DFT results

compound	space group	system	functional	remark	result	experiment
CoCu2In3	P-3m1	-	LDA	-	density of states N(E) averaged over approximately EF ± 0.2 eV 0.374 states/eV per atom	-
orthorhombic MgCa3	No. 63	uniaxial strain ε = -0.75% along [001]	PET-OMat-S (machine-learned potential)	-	volume 37.4 A^3/atom	-
cubic RbCs2AsF6	No. 225	-	HSE	-	calculated energy gap 5.77 eV	-
cubic Pt2Mg	No. 227	cell parameters taken from MgNi2	WC	-	density of states N(E) averaged over approximately EF ± 0.2 eV 0.592 states/eV per atom	-
cubic CdSb2	No. 205	-	MS-B86bl	-	volume 28.5 A^3/atom	-
Ti2NbPt	Ama2	-	HSE	-	ΔHf -0.69 eV per atom	-
cadmium dolomite (CdMgC2O6)	-	-	GGA-PBEsol	-	calculated energy gap 3.69 eV	-
monoclinic Ni5PtPd4	No. 12	-	BEEF-vdW	-	calculated energy gap 0.00 eV	-
trigonal Zn5Hg3S5Se3	No. 156	+1% biaxial strain parallel to (0001)	r²SCAN	-	lattice strain perpendicular to the (0001) planes -0.697 %	-
PtCo2PdNi4	P-4m2	-	EAM (force field)	-	bulk modulus K 186 GPa	-
BaCaPb	Pnma	-	r²SCAN	-	volume 38.9 A^3/atom	-
tetragonal GaCa2BaO4F	No. 140	-3% biaxial strain parallel to (001)	HSE	-	calculated min. direct gap 6.267 eV; strain-induced change in total energy 18.43 meV atom⁻¹; average in-plane stress (tensile positive) -7.330 GPa	-
triclinic C20F14N4	No. 2	at p = 3 GPa	rVV10	doubtful	conduction-band effective mass 4.62 m_e	-
Y3Sc2SiTe5	C2/m	-0.8% biaxial strain in the (010) plane	N12	-	density of states N(E) averaged over approximately EF ± 0.4 eV 0.310 states/eV per atom	-
ScInTe2	P-3m1	-	LDA	-	ΔHf -0.81 eV per atom	-
trigonal LiGeBiS3	No. 156	-	GGA-PBEsol	-	conduction-band effective mass 0.29 m_e	-
wurtzite-stannite FeCu2SiSe4	-	-	HSE	not the ground state	net magnetization 0.50 μB per atom	-
Y3FeIn5	P-62m	-	r²SCAN	not the ground state; doubtful: the run may have ended in a false, metastable or unconverged electronic or spin state	density of states N(E) averaged over approximately EF ± 0.2 eV 0.664 states/eV per atom; spin polarisation of the electronic states near the Fermi level -47.81 %; highest spin magnetic moment among all atomic sites 2.710 μB	-
monoclinic sulfur(IV) oxide	No. 9	-	HSE06+D3	-	volume 20.3 A^3/atom	SO2 (Aea2): volume = 18.45 Å³/atom (143 K, diffraction)
trigonal Ga2Mn2Si	No. 164	-2% biaxial strain parallel to (0001)	GGA-PBEsol	-	volume 13.3 A^3/atom	-
tetragonal NiPt2Ta	No. 139	-	GGA-PBEsol	-	frequency of the lowest Γ-point optical mode (negative values denote imaginary frequencies) 121.1 cm⁻¹	-
Na2Ga2SeTe3	Fmm2	+1.2% biaxial strain in the (010) plane	LDA	doubtful: the gap is so narrow that the bands may be inverted	conduction-band effective mass 0.23 m_e	-
orthorhombic Na2SiAsP	No. 46	-	GGA-PBEsol	-	direction-averaged hole mass mh (harmonic mean) 1.123 m_e	-
Na2TlPTe4	I-42m	-	HSE	-	calculated min. direct gap 1.394 eV; direction-averaged hole mass mh (harmonic mean) 0.687 m_e	-